Simulation summary

Calculations on orthorhombic SiGe (Pmc21, #26) with MACE-MPA-0 (machine-learned potential) yield a volume of 21.7 A^3/atom.

With HSE06, we obtain for trigonal CdHgSSe (P3m1, #156) a theoretical smallest direct gap of 0.505 eV.

Calculations on rhombohedral RbLuSe2 (R-3m, #166) (+6.75% [11-20]/[1-100] shear strain) with SevenNet-0 (machine-learned potential) (remark: without LO-TO splitting) yield a highest phonon wavenumber at q = 0 (without LO–TO splitting) of 160 cm^-1.

With vdW-DF, we obtain for orthorhombic AlBP2 (Cmm2, #35) a formation enthalpy of 0.00 eV/atom.

With r²SCAN, we obtain for orthorhombic CdZnPbO4 (Pmma, #51) a θD from the mean sound velocity of 332.6 K.

With PET-OMAD-S (machine-learned potential), we obtain for monoclinic BaSrPd4Sb4 (C2/m, #12) a K0 of 72 GPa.

With MACE-MPA-0 (machine-learned potential), we obtain for tetragonal PbCaNb2O6 (P4/mmm, #123) a volume of 13.5 A^3/atom.

With GGA-PBE, we obtain for monoclinic NbWTi2O8 (P2/m, #10) ((010) biaxial strain, ε = -1%) a volume of 11.1 A^3/atom.

Calculations on hexagonal GeSi3 (P-6m2, #187) ((11-20) biaxial strain, ε = +1.5%) with Tersoff (force field) yield a minimum optical phonon frequency ω_min at the Γ point (imaginary modes negative) of 86.95 cm^-1.

Calculations on orthorhombic SnHf2SiO8 (Pmmn, #59) with GGA-PBEsol yield a volume of 11.1 A^3/atom.

With GGA-PBEsol, we obtain for monoclinic Cd3S2Se (P2/m, #10) an average distance from the Cd site to its 6 nearest neighbors of 2.736 angstrom.

Measurements on MnSO4 (Cmcm) find an ordered moment of 4.8 μB (for Mn, 4.2 K, neutron powder diffraction). Calculations on α-manganese(II) sulfate with GGA-PBEsol yield a max. atomic spin moment ms of 4.520 Bohr magnetons.